DFT results

PET-MAD-S 1.6 (machine-learned potential) run on In1 N2 Sc1 [Pmmn, no. 59] finished: cell volume per atom = 12 Å³ per atom
PET-MAD-S 1.6 (machine-learned potential) run on AlIn2Ga3P6 [Cm] finished: cell volume per atom = 22 Å³ per atom
PET-MAD-S 1.6 (machine-learned potential) run on Al2 Bi1 La1 O6 [I-42m, no. 121] finished: cell volume per atom = 11 Å³ per atom
PBEsol run on Al3 Cu1 [P4/mmm, no. 123] finished: cell volume per atom = 15 Å³ per atom
MACE-MPA-0+D3(BJ) (machine-learned potential) run on O2 Pb1 Zn1 [P2_1/m, no. 11] finished: cell volume per atom = 17 Å³ per atom
PBEsol run on wurtzite GaSb finished: cell volume per atom = 29 Å³ per atom
PBEsol run on Ge5 S1 Se2 Te2 [Cm, no. 8] finished: cell volume per atom = 23 Å³ per atom
vdW-DF run on Ge2 Li8 O7 S1 [Pm, no. 6] finished: cell volume per atom = 12 Å³ per atom
PET-OMat-S+D3(BJ) (machine-learned potential) run on Hg1 Mg3 S2 Se2 [P1, no. 1] finished: cell volume per atom = 25 Å³ per atom
SevenNet-l3i5 (machine-learned potential) run on Au1 Rb1 S1 [Cmcm, no. 63] finished: cell volume per atom = 32 Å³ per atom; vs observed: volume = 29.63 Å³/atom (diffraction)
r2SCAN run on Ge1 Pd1 Pt1 Si1 [Pmn2_1, no. 31] finished: cell volume per atom = 16 Å³ per atom
PET-MAD-S 1.6 (machine-learned potential) run on C1 Ge3 Si2 Sn2 [Cm, no. 8] finished: cell volume per atom = 21 Å³ per atom
EAM (force field) run on Ag [R-3m] finished: cell volume per atom = 17 Å³ per atom; vs observed: Ag (Fm-3m): volume = 17.05 Å³/atom (293 K, diffraction)
PBEsol run on Ga2 Te5 [I4/m, no. 87] finished: cell volume per atom = 30 Å³ per atom
PBE+D3(BJ) run on In4 S2 Se1 Te1 [P3m1, no. 156] finished: cell volume per atom = 29 Å³ per atom
r2SCAN run on Cl1 F1 Li2 [P3m1, no. 156] finished: cell volume per atom = 15 Å³ per atom
SevenNet-l3i5 (machine-learned potential) run on Cs2 F1 I1 [P4/mbm, no. 127] finished: cell volume per atom = 45 Å³ per atom
PBE run on Bi1 S2 Sb3 Te4 [Cm, no. 8] finished: cell volume per atom = 32 Å³ per atom
PET-MAD-S 1.6 (machine-learned potential) run on Au finished: cell volume per atom = 18 Å³ per atom; vs observed: volume = 16.88 Å³/atom (293 K, diffraction)
r2SCAN run on Cu5 Pt1 [Cmmm, no. 65] finished: cell volume per atom = 12 Å³ per atom
MACE-MPA-0 (machine-learned potential) run on zinc-blende AlAs [F-43m] finished: cell volume per atom = 23 Å³ per atom; vs observed: volume = 22.67 Å³/atom (diffraction)
Stillinger-Weber (force field) run on wurtzite HgS [P6_3mc, no. 186] finished: cell volume per atom = 25 Å³ per atom; vs observed: HgS (F-43m): volume = 25.05 Å³/atom (diffraction)
PET-OMat-S (machine-learned potential) run on zinc-blende ZnS finished: cell volume per atom = 20 Å³ per atom; vs observed: volume = 19.78 Å³/atom (diffraction)
MACE-MPA-0 (machine-learned potential) run on BaThTe4 [C2/m] finished: cell volume per atom = 36 Å³ per atom
PBE run on Ge2 Si3 Sn1 [P3m1, no. 156] finished: cell volume per atom = 24 Å³ per atom
BLYP run on Sn3Si [P-4m2] finished: cell volume per atom = 35 Å³ per atom
r²SCAN+D3(BJ)-ATM run on F6 Rb1 Sb1 [R-3, no. 148] finished: cell volume per atom = 16 Å³ per atom
SevenNet-0 (machine-learned potential) run on Ba2 O6 Sn1 Zr1 [P4/mmm, no. 123] finished: cell volume per atom = 15 Å³ per atom
PET-OMAD-S (machine-learned potential) run on SnSi2Ge3 [P3m1] finished: cell volume per atom = 24 Å³ per atom
PBEsol run on α-TeO2 [P41212] finished: cell volume per atom = 14 Å³ per atom; vs observed: volume = 14.70 Å³/atom (diffraction)
MACE-MPA-0+D3(BJ) (machine-learned potential) run on In2 S1 Se1 [Pmn2_1, no. 31] finished: cell volume per atom = 25 Å³ per atom
PBE run on willemite-II Si3N4 finished: cell volume per atom = 10 Å³ per atom; vs observed: Si3N4 (P63/m): volume = 10.39 Å³/atom (200 K, diffraction)